We ran DFT (PBEsol) on AlB2-type scandium diboride and found that its density of states within about 0.4 eV of the Fermi level is 0.292 states/eV per atom, its shear modulus (Hill average) is 203.8 GPa, its Young's modulus (Hill average) is 456.7 GPa, its elastic constant C11 is 514.9 GPa, its elastic constant C12 is 52.79 GPa and its elastic constant C13 is 72.77 GPa. As measured, it has a Young's modulus of 480 GPa (experiment quoted from Levchenko et al.). We ran PBEsol+D3 on B1 strontia (-0.5% (111) biaxial strain) and found that its volume is 16.5 Å³/atom. Experimentally, unstrained SrO (Fm-3m) has a volume of 17.18 Å³/atom (diffraction). When titanium mononitride (TiN) [No. 225] (in the TiC lattice) is calculated with DFT (PBEsol), the bulk modulus is 228 GPa. In the lab, unstrained TiN (Fm-3m) shows a bulk modulus of 277 GPa. We ran GW (G₀W₀@PBE) on wurtzite zinc(II) oxide [No. 186] (external pressure of 8 GPa) and found that its calculated smallest direct gap is 2.199 eV. Experiment gives ZnO (P63mc) at ambient pressure a band gap of 3.2 eV (300 K). We ran DFT (PBEsol) on ScInN2 [R3m] (+0.8% biaxial strain in the (0001) plane) and found that its calculated band gap is 1.27 eV. When hafnium diboride (HfB2) [No. 191] (in the TiB2 lattice) is calculated with SCAN, the density of states within about 0.2 eV of the Fermi level is 0.087 states/eV per atom. We ran DFT (PBEsol) on PtIn2 [Fm-3m] and found that its density is 10.89 g/cm³, its mean distance to the nearest neighbour is 2.760 Å, its lattice constant a is 6.374 Å and its mean distance from the In site to its 4 nearest neighbours is 2.760 Å. In experiments on PtIn2 (Fm-3m), the density is 10.94 g/cm³ (damiaoite, given as specific gravity) and a = 6.35 Å (C1 (fluorite or antifluorite type)). We ran HSE06 hybrid DFT on ceria (CeO2) [Fm-3m] (at 4 GPa) and found that its calculated smallest direct gap is 3.831 eV. Experimentally, CeO2 (cubic fluorite, Fm-3m) at ambient pressure has a smallest direct gap of 3.27 eV (powder, UV-vis absorption).